Computed values

- LiGeBO$_{4}$ [P6$_{3}$]: r2SCAN+rVV10 low-frequency dielectric constant 4.6; vs lab value: LiGeBO4 (I-4): static permittivity 6.28 (polycrystal, 97% dense, Hakki-Coleman microwave resonator)
- Ta2Pt2GaAl [P-4m2]: HSE06 low-frequency dielectric constant 23.2
- PbI$_{2}$ [C2/m]: r2SCAN+rVV10 low-frequency dielectric constant 26.9; vs lab value: PbI2 (P-3m1): static permittivity 20.8 (at 0.5 to 1 MHz)
- PdGe$_{2}$Se$_{4}$ [P2/m]: r2SCAN+rVV10 low-frequency dielectric constant 10.7